DFT results

We ran revTPSS on MoTe$_8$V$_2$W (P3m1) (ε$_{biax}$ = +0.5% in the (0001) plane) and found that its theoretical energy gap is 0.00 eV.

When HfO$_8$Sn$_3$ (Cmmm) (lattice fixed to that of HfTi$_3$O$_8$) is calculated with HSE06, the theoretical energy gap is 5.17 eV.

When Bi2YAlO6 (P4/mmm) (on the lattice of Bi2ScAlO6) is calculated with LAK, the theoretical energy gap is 0.00 eV.

We ran PBE0@PBE on GePbSSe (Pm) and found that its theoretical energy gap is 1.19 eV.

We ran PBE on CsI$_6$RbSn (P4$_2$/mmc) and found that its theoretical energy gap is 0.00 eV.

When ordered AlSb$_{0.75}$P$_{0.25}$ (P$\bar{4}$3m) (ordered P$\bar{4}$3m structure) is calculated with HSE06@PBE, the theoretical energy gap is 1.44 eV.

We ran LDA on MnO$_6$Sr$_2$Ti (Fm$\bar{3}$m) (sheared by +1.8% between the [001] and [110] axes) and found that its theoretical energy gap is 0.41 eV.

We ran PBE on O$_6$Pb$_2$SnTi (P4mm) (ε$_{biax}$ = +3.6% in the (110) plane) and found that its theoretical energy gap is 1.26 eV.

When Hf$_2$MgO$_5$ (Cmcm) (-2.4% axial strain along [010] at fixed cross-section) is calculated with PBE0@PBE, the theoretical energy gap is 7.52 eV.

We ran HSE06 on HfPdS$_4$ (P2/m) and found that its theoretical energy gap is 0.78 eV.

When Y6ScAlN8 (P2/m) (+1% uniaxial strain along [100]) is calculated with PBE, the theoretical energy gap is 0.18 eV.

When AlO$_4$Ta (Cmc2$_1$) is calculated with r2SCAN, the theoretical energy gap is 3.84 eV.

When MoNbRu$_6$ (P4/mmm) (+3% biaxial strain in (001), no Poisson relaxation) is calculated with LAK, the theoretical energy gap is 0.00 eV.

When CrN$_3$Ta$_2$ (P$\bar{6}$) is calculated with PBE, the theoretical energy gap is 0.00 eV.

We ran PBEsol on In2AlP3 (Imm2) and found that its theoretical energy gap is 1.29 eV.

As measured, unstrained ZnS (4H, P63mc) has a band gap of 3.85 eV. We ran PBE on 4H-ZnS (P63mc) (+3.6% biaxial strain in the (0001) plane, other dimensions held) and found that its theoretical energy gap is 1.69 eV.

When MoP (P-6m2) is measured, the band gap is 0 eV (a metal, no gap). When hexagonal MoP is calculated with RPBE+SOC, the theoretical energy gap is 0.00 eV.

We ran HSE06@PBE on orthorhombic Br$_3$CsSn and found that its theoretical energy gap is 3.25 eV.

Measurements on GaLaO3 (Pnma) at ambient pressure find a band gap of 4.4 eV. We ran r2SCAN on cubic perovskite GaLaO$_3$ (at a pressure of 6 GPa) and found that its theoretical energy gap is 3.89 eV.

We ran GLLB-SC on BiI$_4$Tl (Cmmm) and found that its theoretical energy gap is 1.76 eV.

We ran HSE06 on Sr2PbTiO6 (P4mm) and found that its theoretical energy gap is 1.90 eV.

Experiment gives InLiO2 (I41/amd) an optical gap of 4.0 eV (from a Tauc plot, at an unstated temperature, by diffuse reflectance, on a powder). When α-LiFeO2-type InLiO$_2$ (ε$_{biax}$ = -1.2% in the (001) plane) is calculated with HSE06@PBE, the theoretical energy gap is 3.29 eV.

When As$_4$MoNb (Cm) (+2.4% [010] uniaxial strain) is calculated with RPBE+SOC, the theoretical energy gap is 0.00 eV.

When L12 AgCu$_3$ (ε$_{biax}$ = -2% in the (001) plane) is calculated with PBEsol, the theoretical energy gap is 0.00 eV.

We ran BLYP on C$_3$HfV$_4$ (P6$_3$/mmc) and found that its theoretical energy gap is 0.00 eV.

We ran GW (G₀W₀@PBE) on Ba$_2$LaNbO$_6$ (C2/m) and found that its theoretical energy gap is 4.43 eV.

When O$_8$Ti$_3$V (C222) (-3% [100] uniaxial strain) is calculated with PBE, the theoretical energy gap is 0.00 eV.

Experiment gives AuIn2 (Fm-3m) a band gap of 0 eV (a metal, no gap). When AuIn$_2$ (Fm$\bar{3}$m) is calculated with optB88-vdW, the theoretical energy gap is 0.00 eV.

We ran PBE+U on CoMnO$_3$ (R$\bar{3}$) and found that its theoretical energy gap is 0.00 eV.

Experiment gives HfO2 (monoclinic, P21/c) a band gap of 5.7 eV. We ran PBE on HfO$_2$ (Pbca) and found that its theoretical energy gap is 4.31 eV.

We ran B3LYP on ordered Cd$_{0.2}$Mg$_{0.8}$O (I$\bar{4}$m2) (ε$_{biax}$ = -0.8% in the (001) plane) and found that its theoretical energy gap is 3.76 eV.

When Pt2SSeTe2 (Pm) is calculated with LDA (VWN), the theoretical energy gap is 0.00 eV.